DFT results

Pb$_4$Cd$_2$S$_3$Se$_3$ (C2/m), V$_{Cd}^{0}$, 36-site supercell
functional: PBEsol
mean outward shift of the defect site's first shell of neighbours: 0.218 Å
largest shift of a host atom: 0.346 Å

FeIr$_4$Rh$_3$ (C2/m), (010) slab, thickness t = 4.0 Å
functional: optB88-vdW
remark: doubtful: it includes the strain energy of another functional's geometry
surface energy: 3.05 J/m²

Y5NiAu4 (P4/mmm), (110) surface, 5.0 Å film
functional: HISS
density of states within about 0.2 eV of the Fermi level: 0.762 states/eV per atom

Ru4RhPt3 (P4mm)
functional: r²SCAN
volume: 14.2 Å³ per atom

ordered Cd$_{0.5}$Hg$_{0.5}$Se (I$\bar{4}$2d), V$_{Cd}^{0}$, relative to the pure elements, supercell of 32 atoms
functional: SevenNet-0+D3(BJ) (machine-learned potential)
formation energy: 1.88 eV

Ti$_4$RuAlN$_2$ (P$\bar{6}$m2), Sn$_{Ru}$, substitution level 1/4
functional: HSE03
density of states within about 0.4 eV of the Fermi level: 0.397 states/eV per atom

Cs2TlCl5 (I4mm), neutral Tl vacancy, 32-atom cell, from the pure elements
functional: PBEsol
formation energy: 3.67 eV

MnPd (P4/mmm)
functional: r2SCAN+rVV10
remark: not the ground state
volume: 14.9 Å³ per atom
expt.: volume = 14.84 Å³/atom (diffraction)

Hf$_2$Zr$_4$AgAu (P4/mmm)
functional: LDA
remark: doubtful: it includes the strain energy of another functional's geometry
energy of mixing from HfZr2Ag and HfZr2Au in the P4/mmm structure: -2.159 meV/atom

Zr4O (R-3), neutral Zr vacancy (14-fold site), 30-atom cell, Zr-rich
functional: TM
remark: doubtful: it includes the strain energy of another functional's geometry
formation energy: 3.29 eV

CoNi2 (C2/c), (110) surface, 10.6 Å film
functional: r²SCAN
work function: 4.54 eV

ZrSe (P6$_3$/mmc)
functional: r²SCAN
lattice constant a: 3.523 Å
lattice constant c: 7.433 Å
density: 7.074 g/cm³
mean distance to the nearest neighbour: 2.755 Å
mean distance from Se to its 6 nearest neighbours: 2.755 Å